Crystal  Space group  Case  experimental value  Method  Calculated bandgap [eV]
ε-Ag3Sn  Pmmn, No. 59  -1.5% [010] uniaxial strain  unstrained Ag3Sn (Pmmn): band gap = 0 eV (a metal, no gap)  HISS  0.00
lanthanum fluoride selenide  R-3m, No. 166  -  LaSeF (P4/nmm): band gap = 2.2 eV  CAM-B3LYP  5.92
PdSe2Cl6  P-1, No. 2  under 4 GPa pressure  -  r2SCAN+D3(BJ)  1.52
ordered AlP0.8Sb0.2  R3m, No. 160  biaxially strained by -0.5% in the (0001) plane  -  HSE  0.45